First-principles data

- ilmenite-type LiTaO3 (space group R-3): DD-r2SCANH with spin-orbit coupling calculated E_g 7.25 eV; vs lab value: LiTaO3 (R3c): band gap = 4.53 eV (powder, diffuse reflectance)
- Rb3GaAs2 (space group Ibam): HSE06 calculated E_g 0.90 eV
- La2MgO4 (space group Cmce, #64): r²SCAN calculated E_g 3.63 eV
- EuGa2H2 (space group P-3m1, #164): r²SCAN calculated E_g 0.00 eV